Formula  Symmetry  Method  Remark  Volume per atom [A^3/atom]  expt.
TaTiV3W  R3m, rhombohedral  DFT (PBEsol)  -  15.0  -
Ba2Ag4BiAs3  P-4m2, tetragonal  DFT (PBEsol)  -  23.8  -
Cd2Pb4Sn6Te10SeS  P1, triclinic  PET-MAD-S 1.6 (machine-learned potential)  -  32.4  -
LiFeHfTiO6  R3, rhombohedral  HSE06 hybrid DFT  -  10.7  -
Ba3La4O9  R3, rhombohedral  MACE-MPA-0 (machine-learned potential)  -  20.1  -
RbK2Br3  P1, triclinic  DFT-LDA  -  34.2  -
V2ZrCrN4  Pmmm, orthorhombic  TM  -  9.7  -
Cd3Hg3S4Se2  P1  DFT (PBEsol)  -  26.2  -
CoNiSi4  Pmmn, orthorhombic  DFT (PBEsol)  -  12.6  -
NbS2  R-3m  rVV10  -  20.4  -
SrMgPd2Hg  F222, orthorhombic  SevenNet-0 (machine-learned potential)  -  22.8  -
Pd3Se4  C2/m  HISS  -  19.5  -
HfTaN  P4/nmm  r2SCAN+SOC  -  14.1  -
HfZr2TiTe8  P2/m, monoclinic  rVV10  -  30.5  -
chalcopyrite AgAlS2  I-42d  PBEsol+D3  -  20.4  volume = 20.80 Å³/atom (diffraction)
BiPS  P1  r2SCAN+rVV10  doubtful: the cells may differ in a second way, such as a distortion that only some of them made, so their differences needn't come from the stated change  25.4  -
Cu2HgPbSe4  Amm2, orthorhombic  DFT (PBEsol)  -  25.1  -
RbAgO2  Pmmm, orthorhombic  vdW-DF-C09  -  17.0  -
TaNbN2  P-62m, hexagonal  PET-OMat-S (machine-learned potential)  -  11.0  -
Ag2Zn3Ga2  C2/m  DFT (PBEsol)  doubtful: it relaxed to a cell whose proportions differ from the given one's by over 8%  15.7  -
Au4Ag5  I4/mmm, tetragonal  r2SCAN meta-GGA  -  17.4  -
TiO  Fm-3m, cubic  MS0  -  9.7  volume = 9.89 Å³/atom (diffraction)
Ta4NbGe3  I4/mcm  r2SCAN meta-GGA  -  16.5  -
Fe2Co2SiGe  Pmn21, orthorhombic  DFT (PBEsol)  -  11.0  -